Computed values

Fe3Ge (Pm-3m), uniaxial strain ∥ [111]: -1%; SevenNet-0 (machine-learned potential); average volume per atom 12 Å3/atom; vs observed: unstrained Fe3Ge (P63/mmc): volume 12.21 Å³/atom (diffraction)
Ba2InO4 (I4/mmm); AM05; formation energy -2.2 eV atom⁻¹
WPt (Pmma); PBEsol; incompressibility 330 GPa
xenotime-type LuAsO4; PET-OMAD-S (machine-learned potential); average volume per atom 13 Å3/atom; vs observed: volume 12.53 Å³/atom (diffraction)